HSE06@PBE predicts that a (10-10)-oriented surface of CsCdBr<sub>3</sub> (space group P6<sub>3</sub>/mmc) (t<sub>film</sub> = 19.8 Å) has a calculated lowest direct band-gap energy E<sub>dir</sub> of 4.104 eV. In the lab, bulk CsCdBr3 (P63/mmc) shows an optical gap of 4.1 eV (experimental value quoted from earlier work). PBE+D3 gives the (110) surface of rock-salt BaSe (space group Fm-3m) (14.1 Å film) a calculated lowest direct band-gap energy E<sub>dir</sub> of 1.806 eV. As measured, bulk BaSe (NaCl structure, Fm-3m) has a smallest direct gap of 3.66 eV (2 K, at X). HSE06 gives a (111)-oriented surface of diamond-cubic Ge (space group Fd-3m) (slab thickness 16.6 Å, H-passivated) an ionization energy of 4.74 eV. PBEsol predicts that Cu substituting for Fe (site 1 of 2) in Fe6GaBi (space group P-6m2) (1 in 18) has a N(E) within ~0.4 eV of E<sub>F</sub> of 0.800 states/eV per atom, a degree of spin polarisation around E<sub>F</sub> of -22.04 %, a net μ<sub>spin</sub> per cell of 38.01 Bohr magnetons and a largest atomic spin magnetic moment of 2.279 Bohr magnetons. HSE06@PBE gives a two-dimensional crystal of W<sub>2</sub>MoS<sub>6</sub> (space group Cm) (2-layer) a calculated band gap of 1.86 eV. LDA predicts that a two-dimensional crystal of TiSnSSe<sub>3</sub> (space group Pm) (layer count 1) has a N(E) within ~0.2 eV of E<sub>F</sub> of 0.201 states/eV per atom. optB88-vdW predicts that ordered K<sub>3</sub>AuSi<sub>2.5</sub>Ge<sub>1.5</sub> (space group Pm) (remark: doubtful: it includes the strain energy of another functional's geometry) has an enthalpy of formation of -0.22 eV/atom. EAM (force field) predicts that a (001)-oriented surface of Au<sub>4</sub>Ag (space group C2/m) (t<sub>film</sub> = 18.4 Å) has a surface formation energy of 1.28 J/m². PBEsol gives V<sub>C</sub> (q = 0) (site 1 of 2) in SnC (space group P6<sub>3</sub>mc) (periodic cell with 32 atoms) an average nearest-neighbor outward relaxation at the defect site of -0.064 angstrom and a largest atomic shift in the host crystal of 0.108 angstrom. PBEsol predicts that a sheet of Sb4SeTe5 has an E<sub>vac</sub> − E<sub>CBM</sub> of 4.38 eV. PET-OMat-S+D3(BJ) (machine-learned potential) predicts that a (010)-oriented surface of Ba<sub>3</sub>Zn<sub>2</sub>As<sub>4</sub> (space group C2/m) (t<sub>film</sub> = 4.5 Å) has a surface formation energy of 0.72 J/m². SevenNet-0+D3(BJ) (machine-learned potential) gives cubic SrTiO<sub>3</sub> (space group Pm-3m) a volume of 12.0 Å³/atom. Experiment gives SrTiO3 (Pm-3m) a volume of 11.85 Å³/atom (diffraction). PBEsol gives Ge<sub>Si</sub> (q = 0) (next to 4 Ge, 1 Mo, 1 Si and 4 W) in W<sub>2</sub>MoGe<sub>2</sub>Si<sub>4</sub> (space group Fmm2) (27-atom supercell, referenced to the pure elements) an E<sub>f</sub> of 0.64 eV. r2SCAN gives ZnGePAs (space group R3m) a N(E) within ~0.4 eV of E<sub>F</sub> of 0.209 states/eV per atom. PBE+D3(BJ) gives a (10-10)-oriented surface of wurtzite ZnO (space group P6<sub>3</sub>mc) (t<sub>film</sub> = 8.4 Å) an E<sub>vac</sub> − E<sub>CBM</sub> of 4.71 eV. In the lab, the (10-10) surface of ZnO (P63mc) shows an electron affinity of 4.6 eV ((10-10) face). HSEsol gives a (11-20)-oriented surface of ordered ZnS<sub>0.5</sub>Se<sub>0.5</sub> (space group R3m) (t<sub>film</sub> = 5.8 Å) an ionization energy of 6.51 eV.